Simulation summary

## CuAlS2 [P6_3/mmc, hexagonal]
DFT-PBEsol results
remark: without LO-TO splitting
highest zone-center phonon: 498 cm-1
lab value: CuAlS2 (I-42d): highest zone-centre phonon = 446 cm⁻¹ (single crystal, 300 K, Raman scattering)

## Mg3ZnCd [Imm2]
DFT-PBEsol results
remark: without LO-TO splitting
highest zone-center phonon: 278 cm-1

## TiPdZnAl [F-43m, cubic]
SevenNet-l3i5 (machine-learned potential) results
remark: without LO-TO splitting
highest zone-center phonon: 271 cm-1

## Si4GeC3 [P-43m], +1.6% biaxial strain in the (001) plane, other dimensions held
DFT-r2SCAN results
remark: without LO-TO splitting
highest zone-center phonon: 645 cm-1

## W2N [P6_3/mmc, hexagonal], +4.5% isotropic strain within the (10-10) plane
BEEF-vdW results
remark: without LO-TO splitting
highest zone-center phonon: 463 cm-1

## CaBe2PAs [I4mm]
DFT-PBEsol results
remark: without LO-TO splitting
highest zone-center phonon: 553 cm-1

## Gd3ScC [Pm-3m, cubic]
DFT-HSE06 results
remark: without LO-TO splitting
highest zone-center phonon: 193 cm-1

## La3YAl8 [P3m1, trigonal]
PET-OMat-S (machine-learned potential) results
remark: without LO-TO splitting
highest zone-center phonon: 320 cm-1